Formula  Space group  Case  experiment  Method  Remark  Result
Ba4FeO5  Pmmm, no. 47  -  -  HSE  -  average volume per atom 19.0 Å³ per atom
Cs2NaSb  F-43m, no. 216  -  -  r2SCAN+rVV10  -  density ρ 4.28 g cm⁻³; cohesive energy per atom 1.90 eV per atom
double perovskite La2MgRuO6  -  -  -  r²SCAN  -  calculated energy gap 0.34 eV
BaHfF6  Pmma, no. 51  -  -  r2SCAN+rVV10  -  density ρ 6.70 g cm⁻³; cohesive energy per atom 5.90 eV per atom
KCrTiF6  P4mm  -  -  r2SCAN+U  -  maximum magnetic moment on an individual atom 3.15 μB; net magnetization 0.00 T; energy by which FM order is favored over the best competing order -12 meV per magnetic atom
hexagonal Ta5Si3  P6_3/mcm, no. 193  -  Ta5Si3 (I4/mcm): volume = 15.76 Å³/atom (diffraction)  GGA-PBE  -  average volume per atom 16.2 Å³ per atom
BrCl  Cmcm  -  -  HSE  -  calculated energy gap 2.95 eV
Na23Tb3Mn10O36  P1  -  -  r2SCAN+U  4f moments left out; the magnetic order is undecided  maximum magnetic moment on an individual atom 2.75 μB; net magnetization 0.00 T; energy by which FM order is favored over the best competing order -1 meV per magnetic atom
LiSrIr  Pnma, no. 62  -  -  r²SCAN  -  net magnetic moment μ 0.00 μ_B/atom
Mn3Al2Ge3O12  Ia-3d  -  -  r2SCAN+U  -  net magnetic moment μ 0.00 μ_B/atom
NaBaFeRhO6  R3, no. 146  -  -  r2SCAN+U  the magnetic order is undecided  net magnetic moment μ 0.00 μ_B/atom
AgTaO3  R-3c, no. 167  -  -  r²SCAN  -  calculated energy gap 2.31 eV
WF3  Pm-3m  -  -  r2SCAN+U  -  formation energy per atom -2.46 eV per atom
Tl3CaBr5  Pnma, no. 62  NM calculation  -  r2SCAN+rVV10  -  average volume per atom 35.0 Å³ per atom
KBS2  R-3c, no. 167  -  -  r²SCAN  -  density ρ 1.90 g cm⁻³; energy relative to competing phases -51 meV atom⁻¹; cohesive energy per atom 4.26 eV per atom
Mg4Mn2SiO8  I4/mmm, no. 139  -  -  r2SCAN+U  -  maximal altermagnetic spin-splitting energy 0.41 eV; average altermagnetic spin splitting 0.116 eV; altermagnetic (AM) stabilisation energy ΔE = min(E_non-AM) − min(E_AM) 15.8 meV per magnetic atom
TeO3  P6_322, no. 182  -  -  HSE  -  calculated minimum vertical gap between the valence and conduction bands 2.19 eV
LaPO4  P6422  -  LaPO4 (monazite, P21/c): density = 5.08 g/cm³ (calculated from cell)  r²SCAN  -  density ρ 3.97 g cm⁻³; energy relative to competing phases 36 meV atom⁻¹; cohesive energy per atom 6.38 eV per atom
orthorhombic LaYO3  Pnma  -  -  r2SCAN+rVV10  -  density ρ 6.05 g cm⁻³; energy relative to competing phases 12 meV atom⁻¹; cohesive energy per atom 7.24 eV per atom
FeRhAs  Pnma, no. 62  -  -  GGA-PBE  -  net magnetic moment μ 0.74 μ_B/atom
KCoFe3O7  P3, no. 143  -  -  r2SCAN+U  -  net magnetization 0.00 T; energy by which FM order is favored over the best competing order -324 meV per magnetic atom
CaTiF5  C2/c, no. 15  -  -  a test of r2SCAN+U's magnetic order (no splitting calculated)  -  HSE06 mean altermagnetic band splitting 0.000 eV
Li3NbO4  P6_3mc, no. 186  -  -  r²SCAN  -  net magnetic moment μ 0.00 μ_B/atom
Sr2TiVO6  I4/mmm, no. 139  -  -  r2SCAN+U  -  formation energy per atom -3.20 eV per atom
HgTi2N2Cl4  Pc, no. 7  -  -  r2SCAN+rVV10  -  shear modulus 16 GPa; elastic modulus (E) 41 GPa
La3CoO6  Cmc2_1, no. 36  double counting: following, kelvin: 600  -  PBEsol+DMFT at 600 K with no U on the anions  -  percentage of magnetic-ion-derived states at the poorer edge of the DMFT gap E_g, reported as 0 if E_g is zero or set by a wide band 56 %
RbCoMn3O8  R-3m  -  -  r2SCAN+rVV10  -  density ρ 3.89 g cm⁻³; energy relative to competing phases 4 meV atom⁻¹; cohesive energy per atom 4.96 eV per atom
La2FeAlO6  P21/c  -  -  r2SCAN+U  -  density ρ 6.55 g cm⁻³; energy relative to competing phases 20 meV atom⁻¹
Cs2NaGaBr6  Fm-3m  -  -  r2SCAN+rVV10  -  average volume per atom 31.7 Å³ per atom
BaThTi2O6  Pmc2_1, no. 26  -  -  r2SCAN+U  -  formation energy per atom -3.48 eV per atom
TiVF6  P4/mcc  -  -  r2SCAN+rVV10  the magnetic order is undecided  net magnetic moment μ 0.38 μ_B/atom
Na5AuI4  I4/mmm  -  -  HSE  -  calculated energy gap 2.99 eV